compound, symmetry, system, theory, result, expt.
Sn₂K₂S₅, C2/c, -, r²SCAN+rVV10, ρ 3.36 g/cc; energy relative to competing phases -24 meV atom⁻¹; cohesive energy 3.62 eV atom⁻¹, "density = 3.33 g/cm³ (monoclinic, calculated from the measured cell, X-ray)"
ZrVP, Pnma, (100) surface, r²SCAN+rVV10, workfunction 4.64 eV, -
1T-MoS₂, P3̄m1, -, r²SCAN+D4, mean atomic volume 18.0 A^3/atom, MoS2 (R3m): volume = 17.68 Å³/atom (diffraction)
Ru₃TcCr₂Ge₂, Pmmm, -, DFT-PBEsol, mean atomic volume 13.1 A^3/atom, -
CoLaGe, P4/nmm, -, DFT-r2SCAN, maximum magnetic moment on an individual atom 1.36 μ_B; magnitude of the spin polarisation of the Fermi-level density of states 0.0 %, -
Sc–V_O–Sc complex (threefold O site) in 4-nm-thick HfO₂ on 3.35-nm-thick SiO₂, -, -, "VASP (PBEsol, Makov-Payne)", binding energy 1.71 eV; MW 2.88 V; base-10 logarithm of the retention time t_ret in s 5.18; log10 of the erase time in seconds -3.70, -
Y3Pd5, Cmcm, -, DFT-r2SCAN, ρ 8.44 g/cc; energy relative to competing phases -12 meV atom⁻¹; cohesive energy 5.04 eV atom⁻¹; DOS at the Fermi level 0.35 per eV per atom, -
B₄AsP₃, P3m1, -, DFT-r2SCAN, Debye sound velocity 7.37 km s⁻¹; maximum speed of sound in any direction 10.94 km s⁻¹; minimum sound velocity over all directions 6.29 km s⁻¹; characteristic acoustic impedance of the polycrystalline material 37.0 MRayl; Cahill minimum thermal conductivity κ_min at 300 K 1.59 W/m-K, -
RhCuRb₂Cl₆, P3̄m1, -, r²SCAN+rVV10, ρ 3.79 g/cc; energy relative to competing phases 12 meV atom⁻¹; cohesive energy 3.40 eV atom⁻¹, -
PtK₂F₆, P4₂/m, -, r²SCAN+rVV10, ρ 4.20 g/cc; cohesive energy 3.83 eV atom⁻¹, -
GaPt₃Rh₂, P6₃/mcm, -, DFT-PBEsol, ΔE_f -0.21 eV atom⁻¹, -
Ga₂Te₂Se, Imm2, -, HSE06+D3, magnetic moment per atom 0.00 μ_B/atom, -
Cu₇La₄Sr₃O₂₁, R3, -, DFT-r2SCAN, ρ 6.73 g/cc; energy relative to competing phases 35 meV atom⁻¹; cohesive energy 5.06 eV atom⁻¹; DOS at the Fermi level 0.22 per eV per atom, -
Rh₃Si₂Te₄, P2₁/c, -, r²SCAN+rVV10, mean atomic volume 20.7 A^3/atom, -
Ca/CdS(2 ML)/InP(110), -, -, our DFT code (LDA), Φ_Bn 0.469 eV; log₁₀(midgap DOS) 13.96 per eV and cm²; work of separation (WoS) 1.41 J m-2; slope parameter S 0.22, -
GaRhBa, P4/nmm, -, DFT-r2SCAN, mean atomic volume 27.4 A^3/atom, -